Relaxed structures from a DFT study of interstitial W in ZrSiO4 (I41/amd)

They can include metastable forms and reference structures, such as a clean host or a free molecule. Learned potentials proposed many of the starting structures, and made any amorphous part.

A periodic cell (O64Si16WZr16, charge +4, atomic moments summing to 1.8 μB), relaxed in r2SCAN with forces of up to 0.20 eV/Å left:
97
Lattice="6.6226 -6.6226 5.988 6.6226 6.6226 5.988 -6.6226 -6.6226 5.988" pbc="T T T"
O 1.267 -1.831 2.598
O -1.191 -1.874 2.689
Si 0.13 -1.828 3.71
Zr 3.376 1.548 3.85
O 3.284 -2.906 4.163
O 3.298 -0.488 4.163
O -0.056 -0.33 4.388
O 0.086 -2.868 4.903
Zr 0.007 -4.999 5.244
Si 3.282 -1.703 5.233
O -4.569 -5.162 5.641
O 2.087 -5.011 5.675
O -2.106 -4.883 5.706
O 4.538 -4.865 5.658
O 2.093 1.586 5.679
O 4.533 1.571 5.692
O 4.504 -1.712 6.296
O 2.065 -1.622 6.295
Zr 6.553 -1.623 6.589
Zr 6.68 4.834 6.647
Si -3.354 -5.071 6.689
Si 3.316 -4.917 6.717
Zr 0.043 -1.726 6.795
Si 3.299 1.575 6.753
O -0.032 -6.213 7.131
O 6.813 -3.719 7.058
O 6.592 2.787 7.127
O 6.39 -6.371 7.172
O 0.023 -3.776 7.196
O 6.661 0.362 7.197
O 3.481 -6.22 7.713
O 3.22 -3.757 7.839
O 3.328 0.382 7.826
O 3.284 2.796 7.815
O -3.275 -6.163 7.862
Zr 3.223 -8.439 8.147
Zr -3.281 -8.305 8.219
Si -0.021 -5.018 8.228
Si 7.895 -3.707 8.211
Zr 3.322 -1.658 8.234
Si 6.615 1.607 8.248
O -1.216 -8.318 8.625
O 1.225 -8.238 8.635
O -1.185 -1.707 8.649
O 5.428 -1.674 8.604
W 5.311 -6.422 8.721
O 7.842 -2.083 8.703
O 1.239 -1.666 8.652
O 1.188 -5.083 9.311
O -1.244 -4.951 9.293
O 5.4 1.656 9.327
O 7.837 1.661 9.313
O 7.903 -4.775 9.376
O 5.287 -4.719 9.464
Si -0.007 -8.318 9.688
Si 0.037 -1.696 9.729
Zr 3.291 1.637 9.731
Zr 3.174 -4.814 9.84
Si 6.543 -1.693 9.751
Zr 9.928 1.663 9.752
O 3.235 -9.482 10.147
O 3.591 -7.034 10.072
O 10.002 -2.922 10.077
O 9.939 -0.481 10.138
O 3.393 -0.416 10.139
O 3.283 -2.818 10.177
O 0.008 -9.533 10.749
O 6.693 -0.44 10.732
O -0.065 -7.088 10.761
O 0.062 -2.944 10.764
O -0.008 -0.498 10.801
O 6.538 -2.863 10.86
Zr -0.031 -11.657 11.217
Si 3.358 -8.252 11.2
Zr -0.017 -5.013 11.236
Si 9.957 -1.73 11.189
Si 3.337 -1.594 11.236
Zr 6.614 -4.902 11.262
O 2.067 -4.968 11.685
O 4.511 -4.975 11.709
O 4.568 -8.308 12.299
O 2.122 -8.132 12.259
O 11.151 -1.784 12.29
O 8.714 -1.746 12.251
O 2.117 -1.609 12.29
O 4.55 -1.621 12.301
Zr 6.618 -1.67 12.723
Si 3.297 -4.958 12.759
O 6.604 -6.233 13.08
O 6.643 -3.781 13.164
O 2.877 -10.363 13.67
O 3.273 -6.18 13.831
O 3.311 -3.748 13.817
Zr 3.442 -8.165 14.204
Si 6.615 -5.035 14.206
O 5.394 -5.053 15.28
O 7.833 -5.044 15.28

A periodic cell (O64Si16WZr16, charge +4), relaxed in r2SCAN with forces of up to 0.16 eV/Å left:
97
Lattice="6.6226 -6.6226 5.988 6.6226 6.6226 5.988 -6.6226 -6.6226 5.988" pbc="T T T"
O 1.278 -1.834 2.603
O -1.168 -1.989 2.7
Si 0.138 -1.885 3.711
Zr 3.368 1.552 3.85
O 3.294 -2.908 4.178
O 3.295 -0.487 4.156
O -0.134 -0.365 4.347
O 0.12 -2.887 4.931
Si 3.28 -1.694 5.236
Zr 0.008 -5.013 5.259
O -4.579 -5.159 5.637
O 2.099 -5.013 5.691
O -2.106 -4.879 5.706
O 4.554 -4.89 5.676
O 2.082 1.593 5.665
O 4.527 1.582 5.687
O 4.505 -1.697 6.294
O 2.059 -1.599 6.293
Zr 6.549 -1.629 6.587
Zr 6.696 4.765 6.639
Si -3.359 -5.069 6.682
Si 3.324 -4.887 6.736
Si 3.287 1.603 6.748
Zr 0.043 -1.733 6.814
O 6.805 -3.733 7.046
O -0.034 -6.214 7.129
O 6.605 2.761 7.12
O 6.348 -6.393 7.235
O 0.017 -3.778 7.211
O 6.665 0.349 7.199
O 3.464 -6.152 7.793
O 3.218 -3.707 7.831
O 3.321 0.401 7.817
O 3.289 2.814 7.812
O -3.283 -6.162 7.855
Zr 3.298 -8.372 8.152
Zr -3.261 -8.302 8.221
Si -0.022 -5.026 8.234
Si 7.886 -3.715 8.203
Zr 3.321 -1.629 8.239
Si 6.62 1.587 8.255
O -1.205 -8.315 8.624
O 1.24 -8.223 8.624
O 5.426 -1.668 8.602
W 5.326 -6.526 8.687
O 7.836 -2.094 8.696
O -1.187 -1.693 8.663
O 1.235 -1.645 8.662
O 1.186 -5.084 9.315
O -1.248 -4.965 9.297
O 5.407 1.648 9.331
O 7.841 1.658 9.319
O 7.883 -4.791 9.361
O 5.229 -4.781 9.454
Si 0.017 -8.308 9.674
Si 0.035 -1.679 9.741
Si 6.541 -1.695 9.747
Zr 3.297 1.665 9.711
Zr 3.185 -4.797 9.843
Zr 9.928 1.661 9.759
O 3.59 -7.027 10.099
O 10.001 -2.919 10.071
O 9.942 -0.477 10.13
O 3.395 -0.395 10.142
O 3.235 -9.483 10.164
O 3.278 -2.799 10.18
O 0.018 -9.526 10.735
O 6.704 -0.447 10.729
O -0.057 -7.092 10.763
O 0.066 -2.944 10.762
O 6.528 -2.872 10.846
O -0.004 -0.491 10.83
Zr -0.017 -11.621 11.165
Si 3.354 -8.253 11.21
Zr -0.019 -5.033 11.224
Zr 6.581 -4.904 11.227
Si 9.963 -1.725 11.184
Si 3.344 -1.575 11.238
O 2.06 -4.958 11.688
O 4.502 -4.957 11.718
O 8.728 -1.731 12.243
O 4.569 -8.314 12.309
O 2.119 -8.134 12.271
O 11.177 -1.764 12.267
O 2.117 -1.596 12.292
O 4.557 -1.614 12.302
Zr 6.647 -1.677 12.725
Si 3.286 -4.951 12.764
O 6.592 -6.236 13.059
O 6.633 -3.782 13.143
O 2.869 -10.367 13.67
O 3.267 -6.176 13.832
O 3.302 -3.744 13.826
Zr 3.438 -8.164 14.203
Si 6.61 -5.035 14.18
O 5.394 -5.047 15.267
O 7.822 -5.041 15.264

A periodic cell (O168Si42WZr42, charge +4), relaxed in r2SCAN:
253
Lattice="-13.2452 0 5.988 -6.6226 -13.2452 0 3.3113 3.3113 14.9701" pbc="T T T"
O -4.562 -8.202 0.38
Si -3.303 -4.961 0.728
O -6.46 -10.319 1.078
O -6.881 -12.984 1.237
O -9.776 -12.719 1.812
O -3.3 -6.174 1.824
O -3.306 -3.769 1.819
Si -5.375 -10.3 2.234
Si -6.602 -4.937 2.234
Zr -3.322 -1.709 2.17
O -7.844 -8.236 2.614
O -5.428 -8.69 2.748
O -1.143 -1.945 2.687
O -5.374 -1.577 2.667
W -1.287 0.13 2.687
O -12.069 -11.604 3.321
O -7.822 -4.939 3.303
O -5.378 -4.935 3.3
O -5.37 -11.377 3.398
O -8.021 -11.381 3.465
Zr -9.918 -4.921 3.726
Si -6.602 -1.625 3.727
Si -6.737 -8.276 3.772
Zr -3.307 -4.918 3.759
Zr -10.08 -11.378 3.866
O -3.334 -7.069 4.135
O -3.024 -0.364 4.103
O -9.966 -9.388 4.2
O -9.918 -6.993 4.158
O -9.904 -2.853 4.154
O -3.307 -2.82 4.152
O -0.118 -0.323 4.321
O -6.551 -7.026 4.74
O -13.236 -9.517 4.819
O -13.26 -7.093 4.822
O -6.577 -2.845 4.801
O -6.63 -0.411 4.811
O -6.753 -9.459 4.869
Zr -13.23 -5.032 5.208
Zr -6.613 -4.928 5.216
Si -9.875 -1.633 5.214
Si -3.214 -1.599 5.214
Zr -13.304 -11.593 5.263
Zr -6.665 -11.493 5.26
Si -9.928 -8.168 5.269
O -8.699 -4.952 5.65
O -4.518 -4.945 5.639
O -2.084 -4.943 5.648
O -17.856 -11.777 5.656
O -11.191 -11.556 5.704
O -15.389 -11.521 5.721
O -8.748 -11.539 5.732
O -11.146 -4.962 5.657
O -4.464 -1.53 6.245
O -15.364 -8.329 6.339
O -4.541 -8.32 6.267
O -11.148 -8.223 6.326
O -8.7 -8.203 6.32
O -11.107 -1.623 6.275
O -8.674 -1.634 6.307
O -2.004 -1.63 6.291
Zr -13.156 -1.836 6.602
Si -16.637 -11.705 6.7
Zr -13.209 -8.303 6.725
Si -9.919 -4.967 6.723
Si -3.307 -4.949 6.723
Zr -6.568 -1.643 6.713
Si -9.966 -11.565 6.79
Zr -6.614 -8.246 6.769
O -6.618 -6.166 7.124
O -13.226 -3.826 7.113
O -6.607 -3.726 7.138
O -0.007 0.414 7.071
O -13.257 -10.37 7.172
O -6.611 -10.383 7.154
O -13.261 -6.239 7.167
O -6.645 0.443 7.163
O -17.008 -10.376 7.709
O -9.968 -10.341 7.841
O -9.932 -6.175 7.809
O -3.316 -6.178 7.781
O -9.908 -3.743 7.79
O -3.309 -3.719 7.781
O -3.329 0.45 7.832
O -9.928 0.45 7.87
Si -13.244 -11.59 8.243
Zr -3.309 -8.272 8.214
Zr -16.424 -8.154 8.233
Si -13.241 -5.019 8.23
Si -6.623 -4.951 8.208
Zr -9.85 -1.698 8.218
Zr -3.295 -1.635 8.235
Si 0.004 1.612 8.202
Zr -9.92 -8.259 8.257
O -5.401 -8.268 8.639
O -11.941 -1.805 8.588
O -7.808 -1.652 8.649
O -5.376 -1.642 8.627
O -14.438 -8.298 8.655
O -12.012 -8.295 8.658
O -7.829 -8.275 8.652
O -1.201 -1.667 8.681
O -12.034 -11.599 9.319
O -14.492 -11.55 9.289
O -14.458 -4.958 9.305
O -12.026 -4.963 9.3
O -7.842 -4.961 9.283
O -5.406 -4.961 9.276
O -1.214 1.619 9.276
O 1.223 1.607 9.275
Zr -9.921 -11.577 9.742
Si -13.211 -8.302 9.738
Si -6.612 -8.279 9.728
Zr -9.926 -4.98 9.725
Zr -3.327 -4.955 9.703
Si -13.085 -1.854 9.697
Si -6.586 -1.649 9.717
Si 0.012 -1.669 9.765
Zr -16.481 -11.683 9.865
O -16.498 -9.511 10.096
O -3.329 -7.049 10.134
O -3.31 -2.863 10.138
O -3.293 -0.427 10.149
O -9.919 -9.491 10.169
O -9.931 -7.059 10.158
O -9.923 -2.896 10.159
O -9.942 -0.477 10.167
O -13.239 -9.516 10.804
O -6.615 -9.502 10.791
O -13.244 -7.073 10.791
O -6.62 -7.061 10.798
O -6.597 -2.867 10.785
O -6.618 -0.426 10.785
O 0.014 -0.445 10.818
O -13.122 -2.864 10.908
Si -16.552 -8.303 11.201
Si -9.934 -8.274 11.239
Si -3.335 -8.269 11.199
Zr -13.231 -5.018 11.244
Zr -6.638 -4.961 11.198
Si -9.93 -1.695 11.247
Si -3.3 -1.648 11.217
Zr -6.579 1.649 11.245
Zr 0.012 1.652 11.206
O -11.16 -4.985 11.65
O -8.723 -4.966 11.641
O -4.556 -4.953 11.612
O -2.108 -4.942 11.631
O -2.07 1.678 11.645
O 2.103 1.657 11.63
O -17.775 -11.623 11.67
O -15.333 -11.627 11.679
O -4.509 1.669 11.654
O -15.339 -8.283 12.275
O -11.158 -8.272 12.304
O -8.716 -8.268 12.313
O -4.542 -8.276 12.295
O -8.714 -1.671 12.309
O -2.085 -1.653 12.297
O -11.176 -1.615 12.288
O -4.52 -1.63 12.289
Zr -13.246 -8.298 12.725
Zr -6.645 -8.269 12.709
Si -9.939 -4.968 12.72
Si -3.34 -4.945 12.67
Zr -6.609 -1.655 12.707
Zr 0.009 -1.66 12.728
Si -3.284 1.683 12.721
Zr -13.214 -1.734 12.845
Si -9.938 1.638 12.758
O -13.238 -10.378 13.143
O -13.256 -6.208 13.141
O -6.665 -6.181 13.136
O -6.643 -3.736 13.122
O -6.6 0.434 13.142
O 0.011 0.44 13.132
O -6.58 -10.35 13.152
O -13.25 -3.783 13.183
O -16.555 -10.372 13.796
O -9.917 -10.351 13.8
O -9.933 -6.18 13.802
O -3.343 -6.16 13.75
O -9.963 -3.74 13.782
O -3.357 -3.725 13.756
O -9.924 0.421 13.818
O -3.29 0.461 13.788
Zr -9.946 -8.264 14.229
Zr -3.35 -8.264 14.16
Si -13.259 -5.012 14.24
Si -6.685 -4.95 14.188
Zr -9.901 -1.661 14.24
Zr -3.3 -1.6 14.192
Si -6.613 1.65 14.219
Si 0.025 1.659 14.198
O -14.473 -8.278 14.632
O -12.036 -8.27 14.645
O -5.377 -1.65 14.637
O -1.213 -1.657 14.639
O -7.822 -1.643 14.636
O -7.839 -8.277 14.673
O -5.382 -8.158 14.668
O -12.017 -1.674 14.67
O -14.481 -4.993 15.298
O -12.043 -4.996 15.308
O -5.454 -4.956 15.257
O -7.877 -4.926 15.287
O 1.248 1.601 15.277
O -7.833 1.654 15.285
O -5.39 1.664 15.287
O -1.197 1.673 15.276
Zr -3.423 -4.866 15.571
Si -13.26 -8.271 15.709
Si -6.619 -8.144 15.716
Zr -9.966 -4.966 15.713
Si -6.601 -1.626 15.701
Zr -9.924 1.655 15.712
Zr -3.306 1.681 15.709
O -16.571 -9.492 16.126
O -9.964 -9.484 16.146
O -9.931 -2.881 16.137
O -3.288 -0.42 16.122
O -9.954 -7.05 16.154
O -3.263 -2.879 16.16
O -9.915 -0.44 16.151
O -13.259 -9.488 16.783
O -13.269 -7.062 16.798
O -6.703 -6.972 16.82
O -13.241 -2.891 16.812
O -6.602 -2.845 16.773
O -6.608 -0.414 16.779
Si -9.984 -8.27 17.219
Zr -13.268 -4.973 17.228
Zr -6.677 -4.886 17.203
Si -9.922 -1.665 17.212
Zr -6.601 1.669 17.195
O -8.734 -4.953 17.643
O -8.692 1.683 17.626
O -4.507 1.659 17.626
O -11.181 -4.995 17.655
O -15.37 -8.265 18.278
O -11.19 -8.262 18.31
O -11.139 -1.679 18.29
O -8.701 -1.682 18.283
Zr -13.28 -8.278 18.677
Si -9.956 -4.991 18.709
Si -9.919 1.666 18.675
O -6.561 2.899 19.121
O -13.336 -6.208 19.183
O -13.248 -3.76 19.158
O -9.892 0.413 19.729
O -9.938 2.86 19.784
Si -13.291 -4.97 20.234
O -12.011 -1.666 20.63

A periodic cell (O64Si16WZr16, charge +4), relaxed in HSE06 with forces of up to 0.18 eV/Å left:
97
Lattice="6.6226 -6.6226 5.988 6.6226 6.6226 5.988 -6.6226 -6.6226 5.988" pbc="T T T"
O 1.273 -1.835 2.599
O -1.173 -1.977 2.696
Si 0.134 -1.881 3.708
Zr 3.367 1.55 3.858
O 3.295 -2.904 4.176
O 3.294 -0.49 4.152
O -0.138 -0.358 4.327
O 0.116 -2.88 4.931
Si 3.28 -1.693 5.237
Zr 0.009 -5.013 5.258
O -4.577 -5.154 5.628
O 2.107 -5.013 5.686
O -2.111 -4.888 5.7
O 4.557 -4.891 5.669
O 2.087 1.593 5.663
O 4.523 1.58 5.684
O 4.503 -1.692 6.298
O 2.059 -1.602 6.297
Zr 6.548 -1.627 6.578
Zr 6.692 4.764 6.637
Si -3.362 -5.074 6.679
Si 3.331 -4.887 6.735
Zr 0.046 -1.741 6.825
Si 3.287 1.601 6.751
O 6.82 -3.726 7.04
O -0.031 -6.211 7.125
O 6.602 2.758 7.117
O 6.34 -6.402 7.243
O 0.013 -3.785 7.206
O 6.662 0.351 7.193
O 3.479 -6.15 7.797
O 3.223 -3.71 7.833
O 3.319 0.404 7.824
O 3.289 2.812 7.818
O -3.289 -6.158 7.859
Zr 3.303 -8.372 8.152
Zr -3.263 -8.303 8.221
Si -0.023 -5.027 8.237
Si 7.893 -3.705 8.203
Zr 3.322 -1.632 8.239
Si 6.619 1.586 8.253
O -1.201 -8.316 8.617
O 1.239 -8.231 8.616
O 5.429 -1.669 8.598
W 5.328 -6.533 8.682
O 7.835 -2.086 8.698
O -1.182 -1.692 8.662
O 1.232 -1.651 8.66
O 1.184 -5.08 9.321
O -1.247 -4.968 9.303
O 5.411 1.648 9.335
O 7.836 1.655 9.324
O 7.887 -4.773 9.367
O 5.223 -4.809 9.468
Si 0.017 -8.307 9.67
Si 0.036 -1.679 9.744
Si 6.535 -1.695 9.749
Zr 3.299 1.661 9.711
Zr 9.927 1.664 9.759
Zr 3.188 -4.797 9.85
O 3.587 -7.036 10.095
O 10.002 -2.914 10.065
O 9.944 -0.481 10.124
O 3.39 -0.402 10.139
O 3.241 -9.483 10.16
O 3.28 -2.799 10.177
O 0.015 -9.519 10.737
O 6.698 -0.45 10.736
O -0.053 -7.093 10.764
O 0.063 -2.94 10.77
O 6.524 -2.869 10.85
O -0.001 -0.492 10.833
Zr -0.015 -11.615 11.152
Si 3.36 -8.257 11.212
Zr -0.019 -5.032 11.224
Zr 6.575 -4.899 11.23
Si 9.961 -1.725 11.183
Si 3.341 -1.579 11.239
O 2.062 -4.957 11.685
O 4.496 -4.951 11.723
O 8.732 -1.729 12.25
O 4.571 -8.31 12.317
O 2.128 -8.139 12.278
O 11.17 -1.767 12.271
O 2.117 -1.601 12.296
O 4.55 -1.613 12.308
Zr 6.643 -1.675 12.725
Si 3.282 -4.947 12.768
O 6.593 -6.236 13.052
O 6.633 -3.788 13.136
O 2.874 -10.367 13.668
O 3.269 -6.172 13.838
O 3.298 -3.745 13.835
Zr 3.445 -8.155 14.204
Si 6.609 -5.037 14.176
O 5.399 -5.046 15.27
O 7.819 -5.039 15.264

A periodic cell (O64Si16WZr16, charge +4, net moment 2 μB), relaxed in HSE06 with forces of up to 0.18 eV/Å left:
97
Lattice="6.6226 -6.6226 5.988 6.6226 6.6226 5.988 -6.6226 -6.6226 5.988" pbc="T T T"
O 1.261 -1.83 2.591
O -1.191 -1.863 2.684
Si 0.131 -1.824 3.708
Zr 3.376 1.548 3.861
O 3.286 -2.901 4.162
O 3.296 -0.492 4.157
O -0.054 -0.325 4.375
O 0.083 -2.861 4.905
Zr 0.006 -5.002 5.244
Si 3.283 -1.701 5.234
O -4.565 -5.156 5.633
O 2.096 -5.009 5.67
O -2.113 -4.894 5.698
O 4.539 -4.867 5.652
O 2.095 1.584 5.674
O 4.528 1.569 5.689
O 4.501 -1.707 6.302
O 2.068 -1.628 6.299
Zr 6.553 -1.619 6.576
Zr 6.681 4.83 6.636
Si -3.357 -5.073 6.688
Si 3.322 -4.917 6.717
Zr 0.046 -1.732 6.809
Si 3.296 1.573 6.752
O -0.027 -6.212 7.127
O 6.828 -3.713 7.053
O 6.589 2.783 7.125
O 6.383 -6.379 7.166
O 0.015 -3.783 7.188
O 6.659 0.366 7.191
O 3.498 -6.22 7.711
O 3.228 -3.762 7.844
O 3.325 0.384 7.83
O 3.283 2.792 7.819
O -3.283 -6.157 7.867
Zr 3.217 -8.447 8.142
Zr -3.281 -8.306 8.217
Si -0.022 -5.02 8.229
Si 7.905 -3.695 8.211
Zr 3.323 -1.658 8.236
Si 6.614 1.606 8.25
O -1.212 -8.317 8.619
O 1.22 -8.246 8.629
O -1.18 -1.706 8.647
O 1.239 -1.677 8.649
O 5.432 -1.676 8.6
W 5.314 -6.426 8.716
O 7.844 -2.075 8.704
O 1.186 -5.077 9.315
O -1.242 -4.957 9.298
O 5.403 1.656 9.333
O 7.832 1.657 9.321
O 7.904 -4.758 9.379
O 5.276 -4.747 9.486
Si -0.009 -8.319 9.688
Si 0.039 -1.7 9.729
Zr 3.29 1.633 9.727
Zr 9.93 1.665 9.748
Si 6.539 -1.693 9.752
Zr 3.173 -4.808 9.857
O 3.242 -9.477 10.143
O 3.593 -7.034 10.064
O 10.004 -2.918 10.071
O 9.942 -0.485 10.134
O 3.388 -0.42 10.137
O 3.286 -2.816 10.175
O 6.686 -0.446 10.74
O 0.002 -9.527 10.755
O -0.059 -7.088 10.762
O 0.058 -2.942 10.769
O -0.002 -0.501 10.8
O 6.534 -2.862 10.862
Zr -0.029 -11.659 11.203
Si 3.363 -8.249 11.2
Zr -0.02 -5.011 11.236
Si 9.957 -1.732 11.189
Si 3.336 -1.594 11.237
Zr 6.606 -4.9 11.271
O 2.066 -4.964 11.684
O 4.503 -4.968 11.718
O 4.57 -8.3 12.303
O 2.131 -8.132 12.265
O 11.145 -1.786 12.295
O 8.715 -1.746 12.254
O 2.12 -1.61 12.295
O 4.545 -1.619 12.306
Zr 6.615 -1.673 12.725
Si 3.291 -4.953 12.765
O 6.605 -6.235 13.075
O 6.64 -3.788 13.157
O 2.882 -10.36 13.668
O 3.271 -6.175 13.837
O 3.304 -3.748 13.828
Zr 3.452 -8.154 14.205
Si 6.615 -5.038 14.204
O 5.398 -5.053 15.283
O 7.828 -5.041 15.281

A periodic cell (O64Si16WZr16, charge +4), relaxed in DD-RSH-CAM with forces of up to 0.14 eV/Å left:
97
Lattice="6.6226 -6.6226 5.988 6.6226 6.6226 5.988 -6.6226 -6.6226 5.988" pbc="T T T"
O 1.269 -1.847 2.6
O -1.164 -1.964 2.696
Si 0.136 -1.878 3.706
Zr 3.364 1.548 3.868
O 3.299 -2.895 4.179
O 3.292 -0.496 4.153
O -0.128 -0.36 4.307
O 0.11 -2.869 4.928
Si 3.283 -1.691 5.238
Zr 0.01 -5.016 5.258
O -4.571 -5.144 5.62
O 2.118 -5.004 5.686
O -2.123 -4.903 5.7
O 4.552 -4.891 5.67
O 2.096 1.591 5.666
O 4.515 1.579 5.686
O 4.499 -1.683 6.297
O 2.071 -1.611 6.298
Zr 6.546 -1.622 6.57
Zr 6.697 4.759 6.63
Si -3.37 -5.07 6.679
Si 3.334 -4.885 6.736
Zr 0.052 -1.749 6.832
Si 3.287 1.598 6.752
O 6.845 -3.713 7.035
O -0.023 -6.204 7.128
O 6.602 2.751 7.12
O 6.342 -6.422 7.235
O 0.003 -3.795 7.204
O 6.66 0.357 7.191
O 3.481 -6.14 7.795
O 3.235 -3.714 7.831
O 3.317 0.408 7.826
O 3.292 2.802 7.819
O -3.306 -6.149 7.856
Zr 3.293 -8.383 8.149
Zr -3.268 -8.303 8.221
Si -0.026 -5.027 8.238
Si 7.904 -3.692 8.203
Zr 3.327 -1.634 8.24
Si 6.62 1.584 8.253
O -1.196 -8.308 8.614
O 1.225 -8.245 8.614
O 5.437 -1.668 8.602
W 5.334 -6.534 8.67
O 7.831 -2.089 8.702
O -1.171 -1.689 8.66
O 1.228 -1.667 8.659
O 1.172 -5.065 9.323
O -1.243 -4.978 9.303
O 5.42 1.643 9.335
O 7.827 1.645 9.326
O 7.891 -4.741 9.373
O 5.21 -4.831 9.487
Si 0.012 -8.305 9.668
Si 0.038 -1.681 9.742
Si 6.539 -1.7 9.749
Zr 3.303 1.656 9.711
Zr 9.926 1.669 9.761
Zr 3.181 -4.789 9.863
O 3.58 -7.046 10.092
O 10.004 -2.906 10.066
O 9.95 -0.487 10.126
O 3.379 -0.412 10.14
O 3.255 -9.479 10.162
O 3.286 -2.794 10.177
O 0.003 -9.509 10.734
O 6.691 -0.462 10.739
O -0.043 -7.098 10.76
O 0.056 -2.933 10.77
O 6.518 -2.865 10.849
O 0.008 -0.5 10.824
Zr -0.012 -11.613 11.141
Si 3.364 -8.256 11.211
Zr -0.024 -5.031 11.225
Zr 6.567 -4.896 11.232
Si 9.962 -1.726 11.183
Si 3.34 -1.582 11.239
O 2.065 -4.955 11.691
O 4.483 -4.941 11.735
O 8.736 -1.727 12.246
O 4.568 -8.302 12.315
O 2.141 -8.142 12.278
O 11.16 -1.771 12.272
O 2.124 -1.614 12.293
O 4.539 -1.612 12.31
Zr 6.638 -1.677 12.724
Si 3.278 -4.944 12.776
O 6.596 -6.231 13.054
O 6.628 -3.798 13.131
O 2.868 -10.37 13.666
O 3.271 -6.162 13.841
O 3.289 -3.752 13.844
Zr 3.455 -8.145 14.204
Si 6.609 -5.037 14.173
O 5.408 -5.042 15.269
O 7.809 -5.03 15.262

A periodic cell (O64Si16WZr16, charge +4, net moment 2 μB), relaxed in DD-RSH-CAM:
97
Lattice="6.6226 -6.6226 5.988 6.6226 6.6226 5.988 -6.6226 -6.6226 5.988" pbc="T T T"
O 1.256 -1.833 2.591
O -1.185 -1.845 2.678
Si 0.128 -1.816 3.702
Zr 3.374 1.547 3.865
O 3.291 -2.892 4.165
O 3.297 -0.496 4.16
O -0.046 -0.323 4.356
O 0.081 -2.849 4.897
Zr 0.008 -5.003 5.242
Si 3.285 -1.699 5.235
O -4.561 -5.148 5.628
O 2.106 -5.002 5.673
O -2.124 -4.908 5.701
O 4.535 -4.869 5.651
O 2.104 1.582 5.677
O 4.519 1.567 5.691
O 4.499 -1.696 6.3
O 2.078 -1.636 6.301
Zr 6.555 -1.618 6.57
Zr 6.679 4.828 6.633
Si -3.365 -5.069 6.688
Si 3.328 -4.921 6.719
Zr 0.05 -1.739 6.808
Si 3.295 1.569 6.756
O 6.85 -3.7 7.048
O 6.38 -6.392 7.15
O -0.018 -6.205 7.132
O 6.588 2.775 7.127
O 0.006 -3.793 7.187
O 6.654 0.373 7.187
O 3.511 -6.218 7.705
O 3.24 -3.77 7.843
O 3.322 0.388 7.833
O 3.282 2.783 7.82
O -3.295 -6.148 7.865
Zr 3.211 -8.457 8.14
Zr -3.286 -8.306 8.219
Si -0.021 -5.02 8.233
Si 7.911 -3.686 8.212
Zr 3.327 -1.659 8.233
Si 6.613 1.604 8.248
O -1.208 -8.309 8.616
O 1.212 -8.262 8.623
O -1.17 -1.704 8.643
O 1.232 -1.693 8.647
O 5.438 -1.676 8.606
W 5.324 -6.424 8.703
O 7.838 -2.082 8.71
O 1.18 -5.06 9.319
O -1.236 -4.967 9.301
O 5.409 1.65 9.332
O 7.822 1.65 9.322
O 7.911 -4.731 9.386
O 5.259 -4.772 9.514
Si -0.011 -8.317 9.682
Si 0.039 -1.703 9.726
Zr 3.291 1.628 9.733
Si 6.54 -1.7 9.754
Zr 9.929 1.67 9.757
Zr 3.172 -4.802 9.87
O 3.254 -9.469 10.139
O 3.595 -7.039 10.062
O 10.005 -2.912 10.071
O 9.946 -0.494 10.132
O 3.376 -0.429 10.138
O 3.287 -2.809 10.177
O 6.679 -0.458 10.742
O -0.009 -9.513 10.751
O -0.05 -7.095 10.757
O 0.051 -2.935 10.77
O 0.007 -0.51 10.791
O 6.528 -2.858 10.865
Zr -0.029 -11.66 11.2
Si 3.373 -8.247 11.195
Zr -0.023 -5.011 11.238
Si 9.955 -1.733 11.186
Si 3.332 -1.595 11.238
Zr 6.601 -4.899 11.272
O 2.071 -4.957 11.69
O 4.488 -4.958 11.733
O 4.571 -8.292 12.302
O 2.148 -8.135 12.259
O 11.132 -1.792 12.294
O 8.721 -1.75 12.254
O 2.123 -1.621 12.292
O 4.533 -1.618 12.307
Zr 6.608 -1.671 12.722
Si 3.285 -4.951 12.776
O 6.609 -6.229 13.08
O 6.636 -3.797 13.155
O 2.874 -10.364 13.665
O 3.272 -6.166 13.843
O 3.295 -3.754 13.838
Zr 3.46 -8.146 14.202
Si 6.614 -5.037 14.204
O 5.405 -5.051 15.283
O 7.821 -5.035 15.281
